ordered CdS0.5Se0.5 (P3m1)
functional: LDA
mean atomic volume: 25.6 Å^3/atom

α-ditantalum carbide
functional: rev-vdW-DF2
mean atomic volume: 13.7 Å^3/atom
experimental value: volume 13.77 Å³/atom (293 K, diffraction)

Mg2Cd (Cmcm)
functional: RPBE
mean atomic volume: 22.1 Å^3/atom

ScPd (Pm-3m)
functional: LDA
mean atomic volume: 16.8 Å^3/atom
experimental value: volume 17.69 Å³/atom (diffraction)

Li (Fm-3m)
functional: LDA
mean atomic volume: 18.7 Å^3/atom
experimental value: volume 21.35 Å³/atom (diffraction)

Mg3Lu2Sc (P-3m1)
functional: GGA-PBEsol
mean atomic volume: 24.1 Å^3/atom

alpha-elemental magnesium
functional: PET-OMAD-S (machine-learned potential)
mean atomic volume: 22.4 Å^3/atom
experimental value: volume 23.24 Å³/atom (diffraction)

Mg3PbSe4 (Pm-3m)
functional: SCAN
mean atomic volume: 23.1 Å^3/atom

ZnO (F-43m), -3% biaxial strain in the (111) plane
functional: PET-MAD-S 1.6+D3(BJ) (machine-learned potential)
mean atomic volume: 11.3 Å^3/atom
experimental value: unstrained ZnO (P63mc): volume 11.90 Å³/atom (298 K, diffraction)

Ta2WN3 (P-6m2)
functional: GGA-PBEsol
mean atomic volume: 10.4 Å^3/atom

nickel diselenide (Pa-3)
functional: PET-OMAD-S (machine-learned potential)
mean atomic volume: 16.5 Å^3/atom
experimental value: volume 17.65 Å³/atom (diffraction)

Be2AlRh3 (P-3m1)
functional: LDA
mean atomic volume: 11.2 Å^3/atom

Li2Zn2AsP (P-4m2), 2 + 2 superlattice
functional: PET-MAD-S 1.6+D3(BJ) (machine-learned potential)
mean atomic volume: 15.9 Å^3/atom

B2 PdIn
functional: GGA-PBEsol
mean atomic volume: 17.2 Å^3/atom

NaCl-type scandium monoarsenide
functional: GGA-PBE
mean atomic volume: 20.7 Å^3/atom
experimental value: volume 20.39 Å³/atom (diffraction)

In2AlSb3 (I-4m2)
functional: rSCAN
mean atomic volume: 33.2 Å^3/atom